Computed values

Formula  Symmetry  Case  Functional  Volume [Å³ per atom]  observed
PbSb2O6  P-31m  biaxial ε_∥ = -1.5%, (0001) plane  LAK  14.8  unstrained PbSb2O6 (P-31m): volume 14.49 Å³/atom (diffraction)
Heusler TiRu2Ga  -  -  HSE06  13.8  -